At the PBE0@PBE level, GaAlAs2 (space group Cm) shows a calculated band gap of 2.2 eV. At the HSEsol level, AgTa3O8 (space group Pmmn) shows a calculated band gap of 2.8 eV. At the PBE0@PBE level, In3P2As (space group P3m1) shows a calculated band gap of 1.5 eV. According to PBE0, Al3P2Sb (space group P3m1) has a calculated band gap of 1.4 eV. According to PBE+D3(BJ), K2ZnSiSe4 (space group I-4) (cell parameters taken from K2CdSiSe4) has a calculated band gap of 2.0 eV. According to DFT (PBE), cubic perovskite caesium lead bromide (under +5.4% shear between [001] and [110]) has a calculated band gap of 1.7 eV. According to HSE06 hybrid DFT, SnPb3O4 (space group I4mm) (ε_biax = -2.4% in the (001) plane) has a calculated band gap of 1.2 eV. At the SCAN level, rhenium ditelluride (space group P63/mmc) shows a calculated band gap of 0.0 eV. According to r2SCAN meta-GGA, α-bismuth iron oxide (at 2 GPa) has a calculated band gap of 1.8 eV. At the DFT (PBEsol) level, HgBa2Ca2Zn3O8 (space group P4/mmm) (under uniaxial strain of +1.6% in the [100] direction, other dimensions fixed) shows a calculated band gap of 0.0 eV. According to PBE0@PBE, ferroelectric sodium nitrite (ε_biax = -1.2% in the (100) plane) has a calculated band gap of 5.2 eV. As measured, unstrained NaNO2 (Imm2) has an optical gap of 3.14 eV (293.15 K, optical absorption edge). According to r2SCAN meta-GGA, Si4C3Ge (space group Amm2) (+1.6% uniaxial strain parallel to [010]) has a calculated band gap of 0.0 eV. At the HSE06 hybrid DFT level, wurtzite aluminium arsenide shows a calculated band gap of 2.5 eV. As measured, AlAs (phase not stated) has a band gap of 2.2 eV (at 0 or 4 K). According to PBE0@PBE, rock-salt sodium fluoride (space group Fm-3m) (-2% uniaxial strain parallel to [110]) has a calculated band gap of 9.1 eV. Measurements on unstrained NaF (Fm-3m) find a band gap of 11.5 eV (approximate value). According to r2SCAN meta-GGA, BaMg2P2 (space group P-3m1) has a calculated band gap of 1.4 eV. According to PBE+D3(BJ), CuAlAsI (space group R3m) has a calculated band gap of 0.0 eV. According to DFT (PBEsol), MnNiZn2Te4 (space group Pmm2) (remark: doubtful) has a calculated band gap of 0.0 eV. According to DFT (PBEsol), GaAlO3 (space group R3) (+3% biaxial strain parallel to (0001), zero out-of-plane strain) has a calculated band gap of 3.2 eV. As measured, GaAlO3 (alloy, R-3c) has a band gap of 6.45 eV (film, XPS energy-loss onset). According to PBE0, half-Heusler titanium cobalt antimonide (ε_biax = -1.2% in the (111) plane) has a calculated band gap of 2.0 eV. According to DFT-LDA, ilmenite-type CoMnO3 (ε_biax = -0.8% in the (0001) plane) (remark: not the ground state) has a calculated band gap of 0.0 eV. At the HSE06@PBE level, CaAl2HfO6 (space group I-42m) shows a calculated band gap of 5.0 eV. According to GW (G₀W₀@PBE), PbGeSSe (space group Pmc21) (ε_biax = -1.5% in the (010) plane) has a calculated band gap of 0.8 eV. At the DFT (PBE) level, ScInAlN3 (space group I4mm) (ε_biax = +0.5% in the (001) plane) shows a calculated band gap of 0.9 eV. At the GW (G₀W₀@PBE) level, In2Ga2P3As (space group R3m) shows a calculated band gap of 0.9 eV. At the HSE06 hybrid DFT level, zirconium(IV) iodide (space group P2/c) (+2.4% uniaxial strain parallel to [100]) shows a calculated band gap of 2.6 eV. At the DFT (PBE) level, silicon(IV) oxide (space group Ima2) shows a calculated band gap of 5.7 eV. Experiment gives SiO2 (amorphous, fused silica) a band gap of 9.0 eV (298 K). According to GW (G₀W₀@PBEsol), MgZnO2 (space group R-3m) (+4.5% uniaxial strain parallel to [0001]) has a calculated band gap of 3.8 eV. Experimentally, MgZnO2 (alloy, P63mc) has a band gap of 4.5 eV (film). At the PBE0@PBE level, GeBiSbS4 (space group Cm) shows a calculated band gap of 0.8 eV. At the WC level, cubic barium zirconium oxide (space group Pm-3m) shows a calculated band gap of 3.1 eV. When it is measured, the band gap is 5.3 eV (cubic perovskite). According to DFT (PBEsol), InAgO (space group Cmme) (at 6 GPa) has a calculated band gap of 0.0 eV. According to AM05, SnHfS4 (space group P-3m1) (on the lattice of SnPtS4) has a calculated band gap of 0.2 eV. At the HSE06 hybrid DFT level, BVO4 (space group I-4) (at 4 GPa) shows a calculated band gap of 4.5 eV.